Computed values

[LDA] NiAs-type BaO (space group P63/mmc), at 4 GPa: volume = 18.4 Å³ per atom
[HSE06] anti-ThCr2Si2-type BiGd2O2, +1% biaxial strain in the (001) plane: volume = 21.2 Å³ per atom
[PBEsol] Zn2GaBiO6 (space group R3): volume = 11.1 Å³ per atom
[MS1] NdLiSe2 (space group R-3m): volume = 24.7 Å³ per atom
[LDA] L21 AlFe2V, -1% biaxial strain in the (001) plane: volume = 10.7 Å³ per atom
[HSE06] ramsdellite-type TiO2, -1.2% uniaxial strain along [001]: volume = 11.3 Å³ per atom; vs observed: unstrained TiO2 (Pnma): volume = 11.43 Å³/atom (diffraction)
[PBEsol] Ge3SeTe2 (space group Pmmn): volume = 24.4 Å³ per atom
[SevenNet-0 (machine-learned potential)] Mn4CoRh7Al4 (space group P-43m): volume = 13.6 Å³ per atom
[PBEsol] Co2Cu3Ti5 (space group P3m1): volume = 13.6 Å³ per atom
[r2SCAN] ordered In0.6Al0.4P0.8As0.2 (space group Imm2): volume = 23.9 Å³ per atom
[PBEsol] m-ZrO2, -1.5% uniaxial strain along [001]: volume = 11.5 Å³ per atom; vs observed: unstrained ZrO2 (P21/c): volume = 11.72 Å³/atom (diffraction)
[PBEsol] Hf3Si3N8 (space group C2), +0.5% biaxial strain in the (001) plane: volume = 11.6 Å³ per atom
[r2SCAN] Au6PdCr (space group C2/m): volume = 16.9 Å³ per atom
[PET-OMat-S (machine-learned potential)] Pt2SrB2 (space group Fddd): volume = 16.4 Å³ per atom
[PBEsol] Si4Se5O (space group C2/m): volume = 18.9 Å³ per atom
[PET-OMat-S (machine-learned potential)] Pb2Cu2YBa (space group P-3m1): volume = 26.8 Å³ per atom
[PBEsol] ZrPtGe4 (space group P2/m): volume = 18.1 Å³ per atom
[PBEsol] Zn3Cu2SnO6 (space group P31m): volume = 12.4 Å³ per atom
[PBEsol] BiNi3 (space group I4/mmm): volume = 13.4 Å³ per atom
[PET-OMAD-S (machine-learned potential)] PbZn2Y2 (space group P4/mbm): volume = 22.5 Å³ per atom
[r2SCAN] ZnAu4 (space group I4/mmm): volume = 16.8 Å³ per atom
[LDA] Ga3Co4Cr (space group P4/mmm), at 8 GPa: volume = 10.7 Å³ per atom
[SevenNet-l3i5 (machine-learned potential)] tetragonal InAgSe2, +0.8% uniaxial strain along [001]: volume = 29.1 Å³ per atom; vs observed: unstrained InAgSe2 (I-42d): volume = 27.27 Å³/atom (diffraction)
[r2SCAN] fcc NpH2, +1.6% biaxial strain in the (001) plane (remark: not the ground state): volume = 12.0 Å³ per atom